First-principles data

We ran HSEsol on MgCdHgZnS4 in I-4 and found that its volume is 23 Å³/atom.

When Hf3CuC in Cmcm is calculated with DFT-PBEsol, the volume is 16 Å³/atom.

When LiMnF4 in P21/c is calculated with hybrid DFT (HSE06), the volume is 11 Å³/atom.

When MnCoFe2Pt4Pd2Ni2 in Pm is calculated with DFT (r2SCAN), the volume is 14 Å³/atom.

When ErTiGe in P4/nmm is calculated with SevenNet-l3i5 (machine-learned potential), the volume is 21 Å³/atom. In experiments on ErTiGe (P4/nmm), the volume is 20.22 Å³/atom (diffraction).

When SrVZnF6 in P312 is calculated with DFT-PBEsol, the volume is 14 Å³/atom.

When ordered Ta0.5Nb0.5Zn3 in Pmm2 is calculated with hybrid DFT (HSE06), the volume is 16 Å³/atom.

We ran DFT-PBEsol on MnPt5 in C2/m (remark: not the ground state) and found that its volume is 15 Å³/atom.

We ran DFT (r2SCAN) on SrAu2Ag2 in I4/mmm and found that its volume is 23 Å³/atom.

When Hf2CN in P4/nmm is calculated with MACE-MPA-0 (machine-learned potential), the volume is 12 Å³/atom.

When ordered In0.6Al0.4As0.2Sb0.8 in I-4m2 is calculated with PET-MAD-S 1.6 (machine-learned potential), the volume is 31 Å³/atom.

We ran r2SCANh on Cd2OSe in I-42d and found that its volume is 22 Å³/atom.

When CrPd2Au in P4/mmm is calculated with HISS, the volume is 16 Å³/atom.

When Ba3NiO4 in R-3c is calculated with DFT-PBEsol, the volume is 18 Å³/atom.

We ran DFT-PBEsol on Ti6GeSi2 in P-62m and found that its volume is 16 Å³/atom.

We ran DFT (r2SCAN) on MgHf3Pt2 in Pmc21 and found that its volume is 20 Å³/atom.

When WRu2Al in P4/mmm is calculated with PET-OMat-S (machine-learned potential), the volume is 14 Å³/atom.

When MnFeTi3O8 in Cm is calculated with DFT (r2SCAN) (remark: not the ground state), the volume is 11 Å³/atom.

We ran PET-OMAD-S (machine-learned potential) on AlP3 in R-3m and found that its volume is 16 Å³/atom.

When LaPtGa2 in Cmcm is calculated with DFT (r2SCAN), the volume is 21 Å³/atom.

When Zn4Sb3PI4 in Cm is calculated with PBEsol+D3, the volume is 31 Å³/atom.

We ran DFT-PBEsol on ordered Ba2Si0.5Ge0.5 in R-3m and found that its volume is 40 Å³/atom.

We ran DFT-PBEsol on MoW2FeS4 in P-1 and found that its volume is 16 Å³/atom.

We ran MACE-MPA-0 (machine-learned potential) on CoAgAl2 in Cmme and found that its volume is 14 Å³/atom.

We ran DFT (r2SCAN) on TaV5Nb in P-1 and found that its volume is 15 Å³/atom.

We ran HSE06+D3 on ZrPt2Se5Te in Cm and found that its volume is 24 Å³/atom.

We ran PET-OMat-S (machine-learned potential) on Y8IrZn2 in C2/m and found that its volume is 27 Å³/atom.

We ran hybrid DFT (HSE06) on SnSe in I4/m and found that its volume is 35 Å³/atom. When SnSe (Fm-3m) is measured, the volume is 27.27 Å³/atom (diffraction).

We ran PET-OMat-S (machine-learned potential) on YCd3 in Immm and found that its volume is 23 Å³/atom. Measurements on YCd3 (Fm-3m) find a volume of 25.45 Å³/atom (diffraction).

We ran r2SCAN+D3(BJ)-ATM on P4N6O in Pnnm and found that its volume is 13 Å³/atom.

We ran DFT (r2SCAN) on Sc3Pd2Ag in P4/mmm and found that its volume is 19 Å³/atom.

When NiTi in P31m is calculated with MACE-MPA-0 (machine-learned potential), the volume is 14 Å³/atom. As measured, NiTi (P21/m) has a volume of 13.70 Å³/atom (diffraction).